Sr₃SSe₂ in Immm, (010)-oriented surface, thickness t = 9.2 Å
functional: rSCAN
calculated smallest direct gap: 2.748 eV

NaF₃ in R3̄m, (112̄0)-oriented surface, thickness t = 5.6 Å
functional: HSE12
calculated smallest direct gap: 4.691 eV

Pb₅HgTe₆ in C2/m, (010)-oriented surface, thickness t = 20.3 Å
functional: LDA
remark: doubtful: the gap is so narrow that the bands may be crossed or inverted
calculated smallest direct gap: 0.283 eV

YAlN2 in Pna21, (010) surface, 3.5 Å film
functional: HSE06
calculated smallest direct gap: 2.499 eV

FrLiMgTe₂ in I4̄m2, (100)-oriented surface, thickness t = 11.5 Å
functional: HSE06
remark: doubtful: the cells may differ in a second way, such as a distortion that only some of them made, so their differences needn't come from the stated change
calculated smallest direct gap: 2.302 eV

Ca₂Hf₃O₈ in C2/m, (100)-oriented surface, thickness t = 15.7 Å
functional: HSE06
calculated smallest direct gap: 4.677 eV

rutile SnO2 in P42/mnm, (101) surface, 13.3 Å film
functional: HSEsol
calculated smallest direct gap: 2.248 eV
expt.: bulk SnO2 (P42/mnm): band gap = 3.6 eV (300 K, optical)

dizinc stannate (Zn₂SnO₄) in Cmmm, (110)-oriented surface, thickness t = 4.8 Å
functional: HSE06
calculated smallest direct gap: 3.352 eV

Cs3Bi2Cl9 in P321, (10-11) surface, 10.8 Å film
functional: PBEsol+D3
calculated smallest direct gap: 3.144 eV
expt.: bulk Cs3Bi2Cl9 (Pnma): smallest direct gap = 4.42 eV (295 K, continuum onset)

aluminium nitride (AlN) in P4₂/mnm, (110)-oriented surface, thickness t = 13.1 Å
functional: HSE06
calculated smallest direct gap: 3.763 eV
expt.: AlN (F-43m): smallest direct gap = 5.93 eV (film, spectroscopic ellipsometry)

arsenious oxide (As₂O₃) in C2
functional: HSE12s
calculated smallest direct gap: 5.243 eV
expt.: As2O3 (monoclinic, P21/c): band gap = 4.0 eV

SnZnSeTe in P6₃mc, isolated sheet, 1 layer thick
functional: sX-LDA
calculated smallest direct gap: 2.214 eV

MgZn₂O₃ in P3̄m1
functional: r2SCAN+D3(BJ)-ATM
calculated smallest direct gap: 2.685 eV
expt.: MgZn2O3 (alloy, P63mc): band gap = 3.99 eV (film, optical transmission)

HgZn4STe4 in Imm2, (100) surface, 4.3 Å film
functional: HSE06
calculated smallest direct gap: 2.958 eV

FrPbCO₃F in P6̄m2
functional: HSE06
calculated smallest direct gap: 5.012 eV
hole effective mass (harmonic mean over directions): 0.809 m_e

cubic caesium potassium antimonide
functional: LAK
calculated smallest direct gap: 1.581 eV
expt.: band gap = 1.0 eV (cubic, p-type photocathode)

MgTe in Pmmn, (010) surface, 21.0 Å film
functional: HISS+SOC
calculated smallest direct gap: 3.367 eV
expt.: bulk MgTe (F-43m): band gap = 3.5 eV (quoted in the Experimental column of Table 1)

AgAs₂ in P2₁/c, (001)-oriented surface, thickness t = 11.6 Å
functional: sX-LDA
calculated smallest direct gap: 0.564 eV

CaTl₂Br₄ in C2/m, (001)-oriented surface, thickness t = 15.8 Å
functional: LDA
calculated smallest direct gap: 3.312 eV

rock-salt KBr in Fm-3m
functional: GW (G0W0@r2SCAN)
calculated smallest direct gap: 6.948 eV
median photon energy hν for optical transitions: 11.87 eV
expt.: band gap = 7.4 eV (rock salt, mostly low-temperature values)

TiNiGe, (110)-oriented film, thickness ≈ 8 Å, indices referred to the ordered cell
functional: HSE06
calculated smallest direct gap: 0.526 eV

InAl₄P₅ in I4̄
functional: rMS-RPBEl
calculated smallest direct gap: 2.364 eV

AgSbS2 in P2/c, (001) surface, 10.8 Å film
functional: HSE06
calculated smallest direct gap: 2.115 eV
expt.: bulk AgSbS2 (miargyrite, monoclinic, Cc): band gap = 1.72 eV (powder, diffuse reflectance spectroscopy)

distrontium silicate (Sr₂SiO₄) in Fddd, (001)-oriented surface, thickness t = 12.9 Å
functional: HISS
calculated smallest direct gap: 5.837 eV